Q: What does PET-MAD-S 1.6 (machine-learned potential) give for cubic GeTe in Fm-3m, #225?
A: The atomic volume is 27 Å^3/atom.
Experimentally, GeTe (Fm-3m) has a volume of 27.16 Å³/atom (diffraction).